1. Mn$_5$C$_2$ (C2/c): r2SCAN meta-GGA cell parameter a 11.45 Å, cell parameter along the b axis 4.437 Å, c 4.881 Å, calculated density 8.069 g cm⁻³, average nearest-neighbour interatomic distance 1.954 Å, interaxial angle β in the conventional cell 97.30 ° [expt.: a = 11.672, b = 4.586, c = 5.097 Å (298 K, neutron powder diffraction, on the paper's own axes), density = 7.36 g/cm³ (X-ray)]
2. Sc4IrAg2Zn (R-3m): r2SCAN meta-GGA cell parameter a 4.727 Å, c 23.14 Å, calculated density 7.264 g cm⁻³, average nearest-neighbour interatomic distance 2.826 Å, minimum distance from Sc to its nearest neighbors 2.765 Å, largest Sc–ligand distance in the first coordination shell 3.327 Å
3. ordered Hf$_{1.5}$Zr$_{0.5}$Ni$_2$GaSb (C2), +2.4% [001] uniaxial strain: HSE06 hybrid DFT cell parameter a 8.499 Å, cell parameter along the b axis 11.83 Å, c 6.097 Å, calculated density 9.677 g cm⁻³, average nearest-neighbour interatomic distance 2.555 Å, minimum distance from Sb to its nearest neighbors 2.572 Å
4. Cr$_2$TiTe$_2$Se$_2$ (Cm): DFT (PBEsol) cell parameter a 13.61 Å, cell parameter along the b axis 3.704 Å, c 6.652 Å, calculated density 6.395 g cm⁻³, average nearest-neighbour interatomic distance 2.565 Å, interaxial angle β in the conventional cell 119.0 °
5. Ca4Ni4Si3Ge (R3): r2SCAN meta-GGA cell parameter a 8.671 Å, c 10.59 Å, calculated density 3.988 g cm⁻³, average nearest-neighbour interatomic distance 2.451 Å, minimum distance from Ca to its nearest neighbors 2.945 Å, largest Ca–ligand distance in the first coordination shell 3.763 Å
6. Ti$_5$Rh$_3$ (Im-3m): r2SCAN meta-GGA cell parameter a 6.206 Å, calculated density 7.616 g cm⁻³, average nearest-neighbour interatomic distance 2.687 Å
7. PbZn7O8 (P3m1), +3% biaxial strain in the (0001) plane: r2SCAN meta-GGA cell parameter a 6.818 Å, c 5.234 Å, calculated density 6.249 g cm⁻³, average nearest-neighbour interatomic distance 2.012 Å, minimum distance from O to its nearest neighbors 1.972 Å, largest O–ligand distance in the first coordination shell 2.046 Å
8. CuAg$_3$Hg$_2$Si$_2$S$_8$ (P1): HSE06 hybrid DFT cell parameter a 6.537 Å, cell parameter along the b axis 6.903 Å, c 7.714 Å, calculated density 5.253 g cm⁻³, average nearest-neighbour interatomic distance 2.271 Å, minimum distance from Si to its nearest neighbors 2.114 Å
9. Na$_3$Mn$_2$BiO$_6$ (C2), (001) plane strained biaxially by +1.5%: r2SCAN meta-GGA cell parameter a 5.883 Å, cell parameter along the b axis 9.469 Å, c 5.803 Å, calculated density 5.374 g cm⁻³, average nearest-neighbour interatomic distance 2.074 Å, minimum distance from O to its nearest neighbors 1.934 Å
10. Pd₃TeSSe₄ (P3m1, #156): r2SCAN+D3(BJ) cell parameter a 3.774 Å, c 14.57 Å, calculated density 7.344 g cm⁻³, average nearest-neighbour interatomic distance 2.527 Å, minimum distance from Pd to its nearest neighbors 2.475 Å, largest Pd–ligand distance in the first coordination shell 2.622 Å
11. Y2Ga2Se (R-3m), -3% biaxial strain in the (0001) plane: r2SCAN meta-GGA cell parameter a 3.987 Å, c 23.40 Å, calculated density 6.129 g cm⁻³, average nearest-neighbour interatomic distance 2.704 Å, minimum distance from Ga to its nearest neighbors 2.387 Å, largest Ga–ligand distance in the first coordination shell 2.387 Å
12. CoCu$_3$ (Cmcm), ferromagnetic alignment: DFT (PBEsol) cell parameter a 7.212 Å, cell parameter along the b axis 7.020 Å, c 3.523 Å, calculated density 9.294 g cm⁻³, average nearest-neighbour interatomic distance 2.438 Å
13. V$_2$RhPt (P4/mmm): r2SCAN meta-GGA cell parameter a 2.697 Å, c 7.534 Å, calculated density 12.11 g cm⁻³, average nearest-neighbour interatomic distance 2.653 Å
14. CoNiCu (P3m1), at p = 8 GPa: DFT (PBEsol) cell parameter a 2.434 Å, c 6.024 Å, calculated density 9.734 g cm⁻³, average nearest-neighbour interatomic distance 2.409 Å, minimum distance from Co to its nearest neighbors 2.396 Å, largest Co–ligand distance in the first coordination shell 2.482 Å
15. SrPbHf2O6 (Imm2), +0.75% biaxial strain in the (100) plane: HSE06 hybrid DFT cell parameter a 5.758 Å, cell parameter along the b axis 8.181 Å, c 5.857 Å, calculated density 9.000 g cm⁻³, average nearest-neighbour interatomic distance 2.169 Å, minimum distance from O to its nearest neighbors 2.067 Å
16. Co$_3$PO$_7$ (R3m): DFT (PBEsol) (remark: not the ground state) cell parameter a 7.779 Å, c 6.421 Å, calculated density 4.734 g cm⁻³, average nearest-neighbour interatomic distance 1.683 Å
17. C$_{30}$H$_{12}$O$_4$ (P-1), at p = 2 GPa: rVV10 cell parameter a 8.650 Å, cell parameter along the b axis 9.216 Å, c 11.50 Å, calculated density 1.817 g cm⁻³, average nearest-neighbour interatomic distance 1.221 Å, minimum distance from C to its nearest neighbors 1.082 Å [expt.: C30H12O4 (P-1): a = 8.91, b = 9.404, c = 11.968 Å (single crystal, 100 K, synchrotron single-crystal X-ray diffraction, on the paper's own axes)]
18. Ag$_2$CaSiS$_4$ (Pmn2$_1$), (001) plane strained biaxially by +1.5%: r2SCAN meta-GGA cell parameter a 8.653 Å, cell parameter along the b axis 6.829 Å, c 6.327 Å, calculated density 3.661 g cm⁻³, average nearest-neighbour interatomic distance 2.307 Å, minimum distance from S to its nearest neighbors 2.127 Å
19. Cu$_2$HgSnSTe$_3$ (Cm): r2SCAN meta-GGA cell parameter a 8.601 Å, cell parameter along the b axis 8.632 Å, c 7.347 Å, calculated density 6.418 g cm⁻³, average nearest-neighbour interatomic distance 2.477 Å, interaxial angle β in the conventional cell 125.2 °
20. Na2PtS2 (Immm): HSE06 hybrid DFT cell parameter a 3.518 Å, cell parameter along the b axis 6.711 Å, c 8.488 Å, calculated density 5.057 g cm⁻³, average nearest-neighbour interatomic distance 2.604 Å, minimum distance from Pt to its nearest neighbors 2.348 Å
21. ordered Mo$_{0.5}$W$_{2.5}$Ir$_2$Ni (Cm), (001) plane strained biaxially by -1.2%: r2SCAN meta-GGA cell parameter a 26.39 Å, cell parameter along the b axis 2.721 Å, c 4.846 Å, calculated density 18.43 g cm⁻³, average nearest-neighbour interatomic distance 2.653 Å, minimum distance from Ni to its nearest neighbors 2.571 Å
22. BaAlGe (P-6m2): DFT (PBEsol) cell parameter a 4.333 Å, c 5.071 Å, calculated density 4.772 g cm⁻³, average nearest-neighbour interatomic distance 2.855 Å [expt.: a = 4.351, c = 5.14 Å (experimental lattice constant quoted from Evans et al.)]
23. Y$_2$TiMoCSi$_2$ (Cm), Cm configuration, 100% heteroatomic pairs: r2SCAN meta-GGA cell parameter a 11.13 Å, cell parameter along the b axis 3.864 Å, c 7.123 Å, calculated density 5.169 g cm⁻³, average nearest-neighbour interatomic distance 2.317 Å
24. ordered PbZn$_{0.5}$Hg$_{0.5}$Te$_2$ (P2/m), at p = 6 GPa: r2SCAN meta-GGA cell parameter a 7.367 Å, cell parameter along the b axis 4.239 Å, c 7.413 Å, calculated density 9.055 g cm⁻³, average nearest-neighbour interatomic distance 2.933 Å, minimum distance from Hg to its nearest neighbors 2.949 Å
25. Fe$_5$Al$_4$Si (P4/mmm): DFT (PBEsol) cell parameter a 2.812 Å, c 14.18 Å, calculated density 6.149 g cm⁻³, average nearest-neighbour interatomic distance 2.428 Å
26. Ta$_2$NbW$_5$ (Cmmm): r2SCAN meta-GGA cell parameter a 6.414 Å, cell parameter along the b axis 12.85 Å, c 6.418 Å, calculated density 17.25 g cm⁻³, average nearest-neighbour interatomic distance 2.773 Å
27. ScZrBi (P4/nmm): DFT (PBEsol) cell parameter a 4.225 Å, c 7.935 Å, calculated density 8.094 g cm⁻³, average nearest-neighbour interatomic distance 2.980 Å
28. Tl2SnF6 (Fm-3m): r2SCAN meta-GGA cell parameter a 8.654 Å, calculated density 6.575 g cm⁻³, average nearest-neighbour interatomic distance 2.222 Å
29. Ti$_6$W$_5$Al (Immm), -1.5% [100] uniaxial strain: r2SCAN meta-GGA cell parameter a 4.479 Å, cell parameter along the b axis 6.364 Å, c 13.42 Å, calculated density 10.71 g cm⁻³, average nearest-neighbour interatomic distance 2.689 Å, minimum distance from Al to its nearest neighbors 2.789 Å
30. ordered In$_{0.75}$Ga$_{0.25}$P$_{0.75}$Sb$_{0.25}$ (Amm2): r2SCAN meta-GGA cell parameter a 4.219 Å, cell parameter along the b axis 8.400 Å, c 11.95 Å, calculated density 4.933 g cm⁻³, average nearest-neighbour interatomic distance 2.497 Å
31. HfTiNi2Cu2In2 (P-4m2), P-4m2 order with 33% unlike pairs: r2SCAN meta-GGA cell parameter a 4.499 Å, c 6.148 Å, calculated density 9.347 g cm⁻³, average nearest-neighbour interatomic distance 2.654 Å
32. Ta2Se3 (P21/m), -3% biaxial strain in the (001) plane: r2SCAN meta-GGA cell parameter a 6.412 Å, cell parameter along the b axis 3.323 Å, c 9.430 Å, calculated density 10.16 g cm⁻³, average nearest-neighbour interatomic distance 2.566 Å, minimum distance from Se to its nearest neighbors 2.502 Å [expt.: Ta2Se3 (P21/m): a = 6.495, b = 3.408, c = 9.206 Å (cell quoted from ICSD 42982, on the paper's own axes); unstrained Ta2Se3 (Mo2S3 type, P21/m): density = 10.04 g/cm³ (X-ray density, X-ray diffraction)]